[r2SCAN+rVV10] Ca3C12BrF (P3m1): volume = 13 Å³ per atom
[r2SCAN] Ti3Fe5Ge2 (R-3m): volume = 12 Å³ per atom
[r2SCAN] Ho2ScHfRe6Os2 (P3m1): volume = 18 Å³ per atom
[r2SCAN] Ni2Pd4Zn5Sb2 (R-3m): volume = 16 Å³ per atom
[r2SCAN+rVV10] SnS (Pca2_1): volume = 27 Å³ per atom [measured: SnS (Pnma): volume = 24.19 Å³/atom (diffraction)]
[r2SCAN+rVV10] Cs2AgBiSe3 (P2_13): volume = 36 Å³ per atom
[r2SCAN+rVV10] CsThAgPo3 (Cmcm): volume = 39 Å³ per atom
[HSE06] AgAlHfSe4 (P4122): volume = 24 Å³ per atom
[r2SCAN+rVV10] Bi3Se3S (P2_1/m): volume = 28 Å³ per atom
[r2SCAN+rVV10] BaGe(BO3)2 (R-3c): volume = 12 Å³ per atom
[r2SCAN] Zn7HfTaO4N5 (Cc): volume = 13 Å³ per atom
[r2SCAN+rVV10] Be6BPO4N4 (P-42m): volume = 7 Å³ per atom